Simulation summary

compound; space group; system; lab value; method; mean atomic volume [Å^3/atom]
IrBiSe; P2₁3; ε_[111] = -0.8%, uniaxial; -; DFT-HSE06; 20.8
V₂CrRh₅; Amm2; 50% unlike-species pairs, Amm2 ordering; -; DFT-PBEsol; 13.0
ZrO₂; Pnma; -; ZrO2 (P21/c): volume = 11.73 Å³/atom (298 K, diffraction); rigid-ion Morse (force field); 22.0
PtO; P6₃mc; -; PtO (P42/mmc): volume = 12.34 Å³/atom (diffraction); DFT-r2SCAN; 12.2
AlB2-type CrB₂; -; (0001) in-plane biaxial strain of +3%; unstrained CrB2 (P6/mmm): volume = 7.82 Å³/atom (diffraction); DFT (LDA); 7.4
MgNa₂SnSe₄; I4̄; -; -; r2SCAN+SOC; 29.4
Mg₆OsS₆O₂; I4/mmm; -; -; DFT-r2SCAN; 16.8
CdNi₂; Pnma; -; -; BEEF-vdW; 14.1
Ta₃WSi₂C₆; P3m1; -; -; DFT-r2SCAN; 12.7
SnSiC₃; R3m; -; -; rev-vdW-DF2; 12.0
Hf₂IrGa₃; R3̄m; -; -; DFT-PBEsol; 16.1
TaTcIrAl; F4̄3m; -; -; MS1; 14.7